Simulation summary

crystal; space group; system; theory; remark; surface energy σ [J m⁻²]; experimental value
body-centered cubic molybdenum(110); -; 17.9 Å slab; PBE+rVV10L; doubtful: it includes the strain energy of another functional's geometry; 3.27; Mo (Im-3m): mean surface energy = 3 J/m²
indium gallium arsenide InGa2As3; Imm2, no. 44; (100) slab, 6.1 Å slab; PET-MAD-S 1.6+D3(BJ) (machine-learned potential); -; 0.80; -
anatase TiO2; I41/amd; (110) surface, 5.3 Å film; Buckingham (force field); -; 2.16; TiO2 (anatase, I41/amd): mean surface energy = 0.7 J/m²
lutetium yttrium nitride Lu2YN3; Immm, no. 71; (010) slab, 9.6 Å slab; GGA-PBEsol; doubtful: it includes the strain energy of another functional's geometry; 1.27; -
Lu2Se3; Immm; (010) surface, 8.3 Å film; PET-MAD-S 1.6 (machine-learned potential); -; 0.49; -
GaAlO3; R-3; (11-20) surface, 4.9 Å film; PET-OMAD-S (machine-learned potential); -; 1.69; -
Ba2LaNbO6; C2/m; (010) surface, 9.2 Å film; SevenNet-0 (machine-learned potential); -; 0.97; -
copper aluminium ditelluride (CuAlTe2); I-42d, no. 122; (110) slab, 10.8 Å slab; PBE+D3(BJ); doubtful: it includes the strain energy of another functional's geometry; 0.55; -